DFT results

When orthorhombic MgVO3 (110) [Cmcm] (film thickness 14.0 Å) is calculated with LDA, the electron affinity is 3.84 eV.
When As substituting for N (next to 3 Ca and 3 Zr) in Ca4Zr3TaN8 [R-3m] (1 in 16) is calculated with r²SCAN, the substitution energy is 3.96 eV.
When a neutral Ti interstitial in ZrTiSb2 [P21] (32-atom cell, from the pure elements) is calculated with HSE (remark: doubtful: it includes the strain energy of another functional's geometry), the defect formation energy is 2.71 eV.
We ran r²SCAN on MgMn2Pd5 [C2/m] and found that its lattice constant a is 5.758 Å, its lattice constant b is 5.760 Å and its lattice constant c is 7.800 Å.
We ran r²SCAN on tetragonal Nb2Ir2In (100) [P4/mbm] (film thickness 3.8 Å) and found that its work function is 4.34 eV.
When HgAlGaSe2Te2 [C2] is calculated with HSE, the volume is 29.6 Å³ per atom.
We ran GGA-PBEsol on a Mn substitutional on Pt (MnPt) in fct CoPt (site fraction 1/16) and found that its density of states within about 0.4 eV of the Fermi level is 1.226 states/eV per atom, its spin polarisation near the Fermi level is -47.07 %, its net spin moment of the cell is 38.13 μB and its largest spin moment on one atom is 3.184 μB.
Experiment gives undoped LiTaO3 (near-stoichiometric ferroelectric LiTaO3, R3c) an optical gap of 4.7 eV (UV-visible-NIR absorption). When Rh substituting for Ta in ferroelectric LiTaO3 [R3c] (1 in 8) is calculated with HSE, the computed widest gap near the Fermi level is 1.573 eV, the computed gap between filled and empty levels is 1.349 eV, the net spin moment of the cell is 2 μB and the largest spin moment on one atom is 1.122 μB.